Calculated properties

Formula	Space group	Case	Method	Result	experiment
CsAsO3	R-3, rhombohedral	(0001) face	DD-RSH-CAM, with the vacuum from r2SCAN+rVV10	ionisation energy of the most stable surface (DD-RSH-CAM) 5.30 eV; EA (DD-RSH-CAM) -1.15 eV	-
Ag8Ge	Cmcm, orthorhombic	-	r2SCAN+rVV10	formation energy 0.1 eV/atom	-
Ti2CsSeS3	R-3m, rhombohedral	(0001) face	GGA-PBE	workfunction 1.0 eV	-
ThSb2Te	Cmcm, orthorhombic	-	r2SCAN+rVV10	magnetization M 0.0 μB per atom	-
CuInSe2:Na (30% CuGaSe2, [Na] = 10^19 cm⁻³, growth temperature 580 °C, anion share 1, Cu share 0.2)	-	-	our DFT code (r2SCAN)	acceptor ionisation energy 0.0393 eV	-
rhombohedral NaAsF6	R-3	-	DD-r2SCANH with spin-orbit coupling	calculated electronic band gap 13.1 eV	-
NbRuBi	I4/mmm	-	r2SCAN+rVV10	formation energy 0.0 eV/atom	-
NaZrAsCl	P4/mmm	-	r2SCAN+rVV10	density 4.53 g/cm^3; E_compound − E_competing phases 368 meV atom⁻¹; cohesive energy per atom 4.25 eV/atom; density of states at the Fermi energy 0.29 per eV per atom	-
crystal of Cu2O grown at anion share 1 and a temperature of 600 °C, with sodium doping of 10^15 per cm³	-	-	VASP (PBEsol with hybrid band edges)	acceptor ionisation energy 0.145 eV; log10 of the compensating charge density in e/cm³ 18.15	-
Ca3BN3	P63/m, hexagonal	-	r²SCAN	volume 14 Å^3/atom	Ca3BN3 (P4/mmm): volume 14.78 Å³/atom (diffraction)
Mg2LaGe2	P4/mmm, tetragonal	(0 0 1) face	r²SCAN	surface formation energy 1.1 J/m²	-
Be4P6N12Te	I-43m, cubic	-	HSE	calculated electronic band gap 4.9 eV	-
GaP doped to 10^16.9 cm⁻³ with magnesium, grown at 720 °C in 10^−1 bar of hydrogen with the anion chemical potential a fraction 0.5 of the way from the anion-poor to the anion-rich limit, and subsequently annealed at 550 °C	-	-	HSE (33% exact exchange) defect and phase energies in mass action	μ − μ_sat -0.149 eV	-
Al4Th3	Immm, orthorhombic	-	r²SCAN	volume 26 Å^3/atom	-
Y3O4Cl	P4/mmm	-	r²SCAN	volume 17 Å^3/atom	-
GaZnTlS4	I-4, tetragonal	-	HSE	calculated electronic band gap 2.1 eV	-